Calculated properties

PBE predicts that WMoN2 (space group Pmm2) has a DOS within ~0.2 eV of EF of 0.533 states/eV per atom and an average electron speed at the Fermi level of 5.348 10⁵ m/s. PBEsol predicts that VSi3 (space group No. 223) has a DOS within ~0.2 eV of EF of 0.591 states/eV per atom, a spin polarization near EF of -55.96 % and a maximum site-projected spin moment of 1.001 μB. LDA predicts that Mn3Co4 (space group R-3m) (-2% biaxial strain in the (0001) plane) has a DOS within ~0.2 eV of EF of 1.460 states/eV per atom, a ΔE vs. the undeformed cell of 19.21 meV atom⁻¹ and a half-trace of the in-plane stress tensor (compression negative) of -16.65 GPa. revPBE predicts that a sheet of niobium diselenide (+2.4% uniaxial strain in its plane, at right angles to a shortest lattice vector, other dimensions held) has a DOS within ~0.2 eV of EF of 0.953 states/eV per atom, a ΔE vs. the undeformed cell of 5.084 meV atom⁻¹ and a uniaxial stress (tension positive) of 1.955 N/m. GFN1-xTB (tight binding) gives ordered Sn0.125Si0.375Ge0.5 (space group No. 160) (-3.6% biaxial strain in the (10-10) plane, other dimensions held) a DOS within ~0.2 eV of EF of 0.080 states/eV per atom, a ΔE vs. the undeformed cell of 36.21 meV atom⁻¹ and a half-trace of the in-plane stress tensor (compression negative) of -7.048 GPa. GFN1-xTB (tight binding) predicts that Si4C (space group No. 12) has a DOS within ~0.2 eV of EF of 0.222 states/eV per atom. LDA predicts that Au3CdSn (space group No. 156) has a DOS within ~0.2 eV of EF of 0.261 states/eV per atom. r2SCAN+SOC gives osbornite (titanium mononitride) a DOS within ~0.2 eV of EF of 0.406 states/eV per atom and an average electron speed at the Fermi level of 7.306 10⁵ m/s. WC gives ZnRh (space group No. 221) a DOS within ~0.2 eV of EF of 0.775 states/eV per atom and an average electron speed at the Fermi level of 4.752 10⁵ m/s. PBEsol predicts that FeCoPdNi (space group Pmmm) has a DOS within ~0.2 eV of EF of 0.727 states/eV per atom, an average electron speed at the Fermi level of 3.251 10⁵ m/s, a spin polarization near EF of -61.28 % and a maximum site-projected spin moment of 2.850 μB. r²SCAN predicts that HfZrTi2NbN5 (space group No. 44) (+2% uniaxial strain along [010]) has a DOS within ~0.2 eV of EF of 0.403 states/eV per atom, a ΔE vs. the undeformed cell of 6.855 meV atom⁻¹ and an applied uniaxial stress (σ > 0 for tension) of 10.30 GPa. PBEsol gives CuPb3Se2Te2 (space group Pm) a DOS within ~0.2 eV of EF of 0.555 states/eV per atom. LAK gives LaPd2Sb2 (space group No. 129) a DOS within ~0.2 eV of EF of 0.334 states/eV per atom. PBEsol predicts that La2MoN2O2 (space group No. 187) (at 10 GPa) has a DOS within ~0.2 eV of EF of 0.304 states/eV per atom and a maximum site-projected spin moment of 0.781 μB. PBEsol predicts that LaB6 (space group Pm-3m) (at 4 GPa) has a DOS within ~0.2 eV of EF of 0.124 states/eV per atom. PBEsol gives Be2Ir4GaAl (space group No. 166) a DOS within ~0.2 eV of EF of 0.270 states/eV per atom. LDA gives omega-phase titanium a DOS within ~0.2 eV of EF of 0.951 states/eV per atom, an average electron speed at the Fermi level of 2.458 10⁵ m/s, a free-carrier plasma energy averaged over all directions of 3.077 eV, a Drude ħω_p (ab-plane component) of 3.055 eV, a c-axis unscreened plasma energy of 3.121 eV and a bulk resistivity × MFP, directional mean of 14.89 10⁻¹⁶ Ω m². Experiment gives Ti (P63/mmc) a plasma energy of 2.52 eV (Drude fit by eye to infrared optical constants). PBE gives PdCo3 (space group R-3m) a DOS within ~0.2 eV of EF of 1.170 states/eV per atom, an average electron speed at the Fermi level of 2.848 10⁵ m/s, a spin polarization near EF of -71.96 % and a maximum site-projected spin moment of 1.773 μB. PBE predicts that a sheet of TiReS4 has a DOS within ~0.2 eV of EF of 0.312 states/eV per atom. PBE gives SrZn2Ge2 (space group No. 139) a DOS within ~0.2 eV of EF of 0.226 states/eV per atom. r²SCAN predicts that TiTaSi4 (space group No. 22) (+1.5% uniaxial strain along [100]) has a DOS within ~0.2 eV of EF of 0.239 states/eV per atom, a ΔE vs. the undeformed cell of 3.536 meV atom⁻¹ and an applied uniaxial stress (σ > 0 for tension) of 5.290 GPa. PBE predicts that KGdIr2S6 (space group No. 123) has a DOS within ~0.2 eV of EF of 0.871 states/eV per atom and a spin polarization near EF of 2.38 %. PBE predicts that B2 titanium aluminide (space group No. 221) has a DOS within ~0.2 eV of EF of 1.194 states/eV per atom, an average electron speed at the Fermi level of 2.702 10⁵ m/s and an energy per atom referenced to the CuPt-type structure of -75.96 meV atom⁻¹. PBEsol predicts that Ga4PbSi (space group No. 160) (+2% uniaxial strain along [0001]) has a DOS within ~0.2 eV of EF of 0.428 states/eV per atom, a ΔE vs. the undeformed cell of 0.658 meV atom⁻¹ and an applied uniaxial stress (σ > 0 for tension) of 0.604 GPa.